We ran GGA-PBEsol on Na substituting for Nb in wolframite-type ScNbO4 in P2/c (1 in 4) and found that its substitution energy E_sub is 12.8 eV.
When Ba incorporated on the Sr sublattice (Ba(Sr)) in hexagonal Mg5Sr in P6/mmm (1/12 substitution) is calculated with r2SCAN meta-GGA, the cell parameter a is 6.215 Å, the c-axis lattice parameter is 5.023 Å, the avg. dopant–NN distance (18 neighbors) is 3.884 Å and the relative change in volume per atom is 0.431 %.
We ran HSE06 hybrid DFT on orthorhombic WY3O7 in C2221 and found that its near-Fermi-level density of states (DOS, window half-width ≈ 0.4 eV) is 0.167 states/eV per atom.
When Ir incorporated on the Cu sublattice (Ir(Cu)) in stannite ZnCu2GeSe4 (1/8 substitution) is calculated with r2SCAN meta-GGA (remark: doubtful: the moment doesn't fit the electron count, so bands are partly filled on this k-mesh), the net spin magnetic moment per cell is 1.036 μ_B and the largest atomic spin magnetic moment is 0.579 μ_B.
We ran mBEEF on the (110) surface of NiAu4 in I4/m (4.5 Å film) (remark: doubtful: the average over energy may be far from the value at the Fermi level itself, and can even change the other way) and found that its near-Fermi-level density of states (DOS, window half-width ≈ 0.2 eV) is 0.670 states/eV per atom.
We ran GGA-PBEsol on tetragonal BiRhBa2N in P4/mmm and found that its near-Fermi-level density of states (DOS, window half-width ≈ 0.4 eV) is 0.469 states/eV per atom.
When the (001) surface of tetragonal Rb in I4/mmm (21.3 Å thin film) is calculated with WC, the surface energy σ is 0.2 J m-2.
We ran HSE06 hybrid DFT on S substituting for O in K2H6PbO6 in R-3 (1 in 24) and found that its substitution energy E_sub is 2.1 eV.
When CoAl3 in P63/mmc is calculated with PET-OMat-S (machine-learned potential) (remark: without LO-TO splitting), the highest phonon wavenumber at q = 0 (without LO–TO splitting) is 385 cm-1.
When the (001) surface of tetragonal TaBa2O4 in I4/mmm (13.3 Å thin film) is calculated with MGGAC, the near-Fermi-level density of states (DOS, window half-width ≈ 0.2 eV) is 0.324 states/eV per atom.
When the (100) surface of orthorhombic Ga5P2AsSb2 in Imm2 (8.1 Å thin film) is calculated with HSE06 hybrid DFT, the theoretical minimum direct band gap is 1.200 eV.
We ran HSE06 hybrid DFT on a (110)-oriented film of BiIrTh (≈7 Å thick, Th → Sc substitution at the outermost Th sites) and found that its theoretical E_gap is 0.0 eV.
We ran HSE06 hybrid DFT on P incorporated on the Se sublattice (P(Se)) (site 2 of 4) in rhombohedral Zn7S3Se4 in R3m (1/12 substitution) (remark: doubtful: it includes the strain energy of another functional's geometry) and found that its substitution energy E_sub is 2.4 eV.
We ran GGA-PBEsol on orthorhombic PtNiCoCr in Pmmm (remark: doubtful) and found that its Poisson's ratio ν_H in the Hill approximation is 0.252, its polycrystalline longitudinal elastic wave velocity v_l is 5.661 km/s, its transverse sound velocity v_t of the polycrystalline aggregate is 3.260 km/s and its Debye temperature from elastic wave velocities is 471.7 K.
When the (100) surface of orthorhombic Hg2MgSe3 in Imm2 (8.6 Å thin film) is calculated with HSE06 hybrid DFT, the theoretical E_gap is 1.9 eV.
We ran MS0 on monoclinic SnNaF2Br in P21/m (remark: doubtful: it includes the strain energy of another functional's geometry) and found that its E_form is -2.0 eV per atom.
We ran GGA-PBEsol on the (010) surface of Cd3ZnS3Te in Cm (8.3 Å film) and found that its electron affinity (EA) is 4.0 eV.
We ran HSE06 hybrid DFT on YAB (Al3YB4O12) in R32 and found that its theoretical largest E_g near the Fermi energy is 7.398 eV and its theoretical highest occupied to lowest unoccupied eigenvalue gap is 7.398 eV. As measured, it has an optical gap of 7.5 eV (ultraviolet transmission cutoff).
We ran r2SCAN meta-GGA on C substituting for N (site 2 of 2) in Al3NPAs in P1 (1 in 4) and found that its theoretical highest occupied to lowest unoccupied eigenvalue gap is 0.000 eV.
When Bi substituting for W (site 1 of 2) in TaW2MoP4 in P3m1 (1 in 8) is calculated with BEEF-vdW (remark: doubtful: it includes the strain energy of another functional's geometry), the substitution energy E_sub is 5.1 eV.
When monoclinic In2TeS4 in C2/m is calculated with PET-MAD-S 1.6+D3(BJ) (machine-learned potential) (remark: doubtful: the cell and its end members may not have kept one structure), the alloy formation enthalpy from the C2/m parent compounds In2Te5 and In2S5 is -135.8 meV per atom.
We ran DFT-LDA on a neutral Bi vacancy (site 1 of 2) in CaBi2ZrO6 in R3 (30-atom cell) and found that its net spin magnetic moment per cell is 0.999 μ_B and its largest atomic spin magnetic moment is 0.342 μ_B.
When a neutral C interstitial (C(i)) in trigonal TaSi2 in P3212 (27-atom simulation cell, Ta-rich chemical potentials) is calculated with GGA-PBEsol, the defect formation energy is 3.6 eV.
When the (100) surface of orthorhombic K2RbI3 in Immm (10.0 Å thin film) is calculated with DFT-LDA (remark: doubtful: it includes the strain energy of another functional's geometry), the surface energy σ is 0.2 J m-2.